Within HSE06 hybrid DFT, Fr2NaTmCl6 in Fm-3m (remark: 4f levels left out) is found to have a calculated min. direct gap of 6.74 eV, a calculated band gap including spin-orbit coupling of 6.64 eV and a calculated min. direct gap (incl. SOC) of 6.64 eV. Tl2CdPuSe4 in P2/m, no. 10 was studied in HSE06 hybrid DFT, where its calculated min. direct gap equals 0.38 eV. Y2MgNiO6 in P21/c was studied in HSE06 hybrid DFT, where its calculated min. direct gap equals 3.13 eV and its calculated band gap including spin-orbit coupling equals 2.98 eV. Within HSE06 hybrid DFT, Mn3Sb(PO4)6 in R3 is found to have a calculated min. direct gap of 0.19 eV. Within r2SCAN meta-GGA, Cs2PbZnO4 in I-4 is found to have a calculated min. direct gap of 1.39 eV and a calculated band gap including spin-orbit coupling of 1.41 eV. CsTlBr3 in R-3, no. 148 was studied in HSE06 hybrid DFT, where its calculated min. direct gap equals 1.65 eV, its calculated band gap including spin-orbit coupling equals 1.01 eV and its calculated min. direct gap (incl. SOC) equals 1.63 eV. Within HSE06 hybrid DFT, Ba3In2O5Se in P4/mmm is found to have a calculated min. direct gap of 1.47 eV, a calculated band gap including spin-orbit coupling of 1.32 eV and a calculated min. direct gap (incl. SOC) of 1.32 eV. Within HSE06 hybrid DFT, C9H8N4O2S in P-1, no. 2 is found to have a calculated min. direct gap of 2.57 eV and a calculated band gap including spin-orbit coupling of 2.57 eV. Within HSE06 hybrid DFT, PbSO3 in Pnma is found to have a calculated min. direct gap of 4.97 eV, a calculated band gap including spin-orbit coupling of 4.37 eV and a calculated min. direct gap (incl. SOC) of 4.37 eV. KEuGe2O6 in C2/c, no. 15 was studied in HSE06 hybrid DFT, where its calculated min. direct gap equals 3.29 eV. C2H6KNO4S2 in P2_1/c, no. 14 was studied in HSE06 hybrid DFT, where its calculated min. direct gap equals 7.35 eV and its calculated band gap including spin-orbit coupling equals 7.24 eV. Within GW (G0W0@r2SCAN), spinel Y2MgS4 in Fd-3m is found to have a calculated min. direct gap of 3.62 eV, a QP weight at the VBM of 0.77, a QP weight at the CBM of 0.81, a calculated band gap including spin-orbit coupling of 3.59 eV and a calculated min. direct gap (incl. SOC) of 3.59 eV. Measurements on Y2MgS4 (phase not stated) find a band gap of 2.38 eV (monoclinic). Ag2MnSnS4 in Pmn2_1, no. 31 was studied in r2SCAN meta-GGA, where its calculated min. direct gap equals 1.02 eV and its calculated band gap including spin-orbit coupling equals 1.02 eV. In experiments on Ag2MnSnS4 (monoclinic), the band gap is 2.0 eV. K4TlCl5 in I4/m was studied in r2SCAN+rVV10, where its calculated min. direct gap equals 4.46 eV and its calculated band gap including spin-orbit coupling equals 3.91 eV. Within HSE06 hybrid DFT, Ca2WMoO6 in C2/m, no. 12 is found to have a calculated min. direct gap of 0.93 eV. Within HSE06 hybrid DFT, EuNbO4 in I41/a is found to have a calculated min. direct gap of 3.43 eV. Experiment gives EuNbO4 (C2/c) an optical gap of 4.73 eV (from a fit that allows for excitons, at an unstated temperature, by diffuse reflectance, on a powder). Within r2SCAN+rVV10, Sn4GeS6 in Cc, no. 9 is found to have a calculated min. direct gap of 1.48 eV and a calculated band gap including spin-orbit coupling of 1.27 eV. Within r2SCAN+rVV10, Rb2IF in P4/nmm, no. 129 is found to have a calculated min. direct gap of 4.69 eV and a calculated band gap including spin-orbit coupling of 4.39 eV. RbCaZnCl5 in C2/c was studied in HSE06 hybrid DFT, where its calculated min. direct gap equals 6.23 eV and its calculated band gap including spin-orbit coupling equals 6.22 eV. Within HSE06 hybrid DFT, Au2InGaTe4 in I-4 is found to have a calculated min. direct gap of 0.19 eV and a calculated band gap including spin-orbit coupling of 0.00 eV. Within HSE06 hybrid DFT, CuAuIn2Te4 in I-42m, no. 121 is found to have a calculated min. direct gap of 0.45 eV, a calculated band gap including spin-orbit coupling of 0.22 eV and a calculated min. direct gap (incl. SOC) of 0.22 eV. Within HSE06 hybrid DFT, Li2SrUCl8 in Cmmm, no. 65 is found to have a calculated min. direct gap of 3.30 eV. Within HSE06 hybrid DFT, BiCr2IrO8 in Cmmm is found to have a calculated min. direct gap of 0.64 eV. Within r2SCAN+rVV10, Rb3Bi3USe8 in R-3m, no. 166 is found to have a calculated min. direct gap of 1.04 eV and a calculated band gap including spin-orbit coupling of 0.51 eV. Within HSE06 hybrid DFT, BaLu2S4 in Pnma, no. 62 is found to have a calculated min. direct gap of 2.59 eV and a calculated band gap including spin-orbit coupling of 2.57 eV. C9H17NO2 in P-1, no. 2 was studied in HSE06 hybrid DFT, where its calculated min. direct gap equals 6.73 eV and its calculated band gap including spin-orbit coupling equals 6.66 eV. SrBe6ON4 in C2/c was studied in HSE06 hybrid DFT, where its calculated min. direct gap equals 4.61 eV and its calculated band gap including spin-orbit coupling equals 4.51 eV. Within HSE06 hybrid DFT, BaPdIO6 in C2 is found to have a calculated min. direct gap of 2.46 eV. Ca2ZnMoO6 in P2_1/c, no. 14 was studied in HSE06 hybrid DFT, where its calculated min. direct gap equals 3.78 eV and its calculated band gap including spin-orbit coupling equals 3.75 eV. TlDySe2 in R-3m, no. 166 was studied in HSE06 hybrid DFT (remark: 4f levels left out), where its calculated min. direct gap equals 2.53 eV, its calculated band gap including spin-orbit coupling equals 1.61 eV and its calculated min. direct gap (incl. SOC) equals 2.36 eV. GdTa3O9 in Pnma, no. 62 was studied in HSE06 hybrid DFT, where its calculated min. direct gap equals 4.32 eV and its calculated band gap including spin-orbit coupling equals 4.28 eV. BaCr6S8 in R-3, no. 148 was studied in HSE06 hybrid DFT, where its calculated min. direct gap equals 0.74 eV.